DFT results

According to rSCAN, an atomically thin sheet of Al3BN4 has an ionization energy of 5.6 eV.
At the PET-OMat-S (machine-learned potential) level, a (001)-oriented tetragonal Fe-Co compound FeCo2 surface in I4/mmm, No. 139 (5.3-Å-thick slab) shows an E_surf of 2.7 J/m².
According to PET-OMat-S (machine-learned potential), CoPtCu5 in Cm has a minimum optical phonon frequency ω_min at the Γ point (imaginary modes negative) of 89.45 cm⁻¹.
According to PBE, orthorhombic silver aluminum selenide (AgAlSe2) in I2_12_12_1, No. 24 (with -1.5% equibiaxial strain applied parallel to (100)) has a cell parameter a of 5.938 Å, a unit cell dimension b of 6.143 Å and a c lattice constant of 10.96 Å.
According to WC, BaPtP in P213 has a mean density of states in a window of roughly ±0.4 eV centred on EF of 0.413 states/eV per atom.
At the LDA level, a (010)-oriented orthorhombic ordered NbAs0.5P0.5 surface in Imm2, No. 44 (8.4-Å-thick slab) shows a mean density of states in a window of roughly ±0.2 eV centred on EF of 0.710 states/eV per atom.
According to LDA, monoclinic MgZnGe2O4 in Pm, No. 6 has a directional harmonic mean hole mass ⟨1/mh*⟩⁻¹ of 4.883 mₑ.
At the PBEsol level, orthorhombic strontium ruthenium oxide (SrRuO3) in Cmcm, No. 63 shows a mean density of states in a window of roughly ±0.4 eV centred on EF of 0.647 states/eV per atom.
According to PBE, rock-salt SrTe in Fm-3m has a calculated band gap of 1.7 eV. In experiments on SrTe (Fm-3m), the smallest direct gap is 3.6 eV (optical spectroscopy).
At the HSE06 level, a substitutional As impurity at the O site (site 5 of 6) in monoclinic tantalum niobium oxide (TaNbO5) in P2/m, No. 10 (As doping level: 10%) (remark: doubtful) shows a calculated largest spacing between adjacent energy levels near the Fermi level of 0.552 eV, a net magnetic moment of the simulation cell (spin only) of 0.500 μB and a largest atomic spin magnetic moment of 0.186 μB.
At the PBE level, the (110) surface of rock-salt ZrN in Fm-3m (8.1 Å film) shows a work function of 2.9 eV. Experimentally, ZrN (Fm-3m) has a work function of 3.9 eV.
According to PBE, a (0001)-oriented beta-Si3N4 surface (7.3-Å-thick slab) has an ionization energy of 5.8 eV.
According to PBEsol, a (001)-oriented monoclinic MoCrSiGe surface in P2_1, No. 4 (14.5-Å-thick slab) (remark: doubtful: it includes the strain energy of another functional's geometry) has an E_surf of 2.6 J/m².
According to r2SCAN, a substitutional Cl impurity at the F site in tetragonal KHF2 (1 out of 16) has a cell parameter a of 5.726 Å, a c lattice constant of 6.816 Å, an average nearest-neighbor distance at the doped site of 1.665 Å and a per-atom volume change ΔV/V0 of 5.372 %.
According to SevenNet-l3i5 (machine-learned potential), a substitutional S impurity at the N site in rhombohedral Hf2CN in R-3m, No. 166 (1 out of 7) has an energy of substitution of 1.4 eV.
According to PW91, orthorhombic PtSi in Pnma has a mean density of states in a window of roughly ±0.2 eV centred on EF of 0.232 states/eV per atom.
According to LDA, an atomically thin sheet of rhombohedral Sb2Te3 in R-3m, No. 166 (1L) has an electron affinity (EA) of 4.4 eV.
At the LDA level, monoclinic Ga-Pb-Sn compound GaPb2Sn2 in P2/c, No. 13 (remark: doubtful: it includes the strain energy of another functional's geometry) shows an enthalpy of formation of 0.0 eV/atom.
At the PBEsol level, B substituting for C in 3C-SiC in F-43m (1 in 16) (remark: doubtful) shows an energy of substitution of 2.1 eV.
At the PBEsol level, a neutral I vacancy (next to 2 Cd and 1 Mg) in a sheet of MgCdI4 (36-atom cell, from the pure elements) shows a ΔEf of 2.7 eV.
According to PBE+D3(BJ), a substitutional Zn impurity at the In site in trigonal ordered In0.5Ga0.5Se in P-3m1, No. 164 (1 out of 8) (remark: doubtful: the moment doesn't fit the electron count, so bands are partly filled on this k-mesh) has a net magnetic moment of the simulation cell (spin only) of 0.554 μB and a largest atomic spin magnetic moment of 0.030 μB.
According to PBEsol, a (10-10)-oriented surface of rhombohedral sodium lanthanum telluride (NaLaTe2) in R-3m, No. 166 (6.6-Å-thick slab) has an electron affinity (EA) of 3.1 eV.
According to PBE, a substitutional Cl impurity at the O site (next to 1 Ge and 2 Sn) in orthorhombic ordered Sn0.5Ge0.5O2 in Cmmm, No. 65 (1 out of 16) has a calculated largest spacing between adjacent energy levels near the Fermi level of 0.257 eV and a calculated HOMO-LUMO gap of 0.000 eV.
According to r2SCAN, a neutral N interstitial in Si in Ia-3 (32-atom cell, from the pure elements) (remark: doubtful) has a ΔEf of 0.0 eV.